Simulation summary

rhombohedral V2InTlO6 in R3
functional: PET-OMat-S (machine-learned potential)
atomic volume: 25 Å³/atom

monoclinic ZrHf3C2Si2 in Pm
functional: MACE-MPA-0 (machine-learned potential)
atomic volume: 14 Å³/atom

monoclinic SnAl2SiO7 in Cm
functional: r2SCAN meta-GGA
atomic volume: 11 Å³/atom

PdPtS2 in Pmm2
functional: PET-OMAD-S (machine-learned potential)
atomic volume: 18 Å³/atom

cubic MnS2 in Pa-3
functional: DFT (PBEsol)
atomic volume: 13 Å³/atom

zincblende AlAs
functional: SevenNet-0 (machine-learned potential)
atomic volume: 23 Å³/atom
observed: volume = 22.67 Å³/atom (diffraction)

rhombohedral AlGa2In2As5 in R3m
functional: DFT (PBEsol)
atomic volume: 25 Å³/atom

cubic Ga4As3P in P-43m
functional: PET-OMAD-S (machine-learned potential)
atomic volume: 22 Å³/atom

tetragonal Fe2LaP2 in I4/mmm
functional: DFT (PBEsol)
atomic volume: 15 Å³/atom

trigonal NbBaSbO6 in P312
functional: MACE-MPA-0 (machine-learned potential)
atomic volume: 17 Å³/atom

rhombohedral In2S3 in R-3c
functional: SevenNet-l3i5 (machine-learned potential)
atomic volume: 23 Å³/atom
observed: volume = 21.83 Å³/atom (diffraction)

monoclinic Pb7S6Se in C2/m
functional: r2SCAN meta-GGA
atomic volume: 27 Å³/atom

orthorhombic Pd3RbKTe4 in Fdd2
functional: DFT (PBE)
atomic volume: 32 Å³/atom

InSn3 in I4/mmm
functional: r2SCAN meta-GGA
atomic volume: 27 Å³/atom

rhombohedral GaIn4P2As3 in R3m
functional: DFT (PBEsol)
atomic volume: 26 Å³/atom

monoclinic Al3InN2AsP in Pm
functional: DFT (PBE)
atomic volume: 17 Å³/atom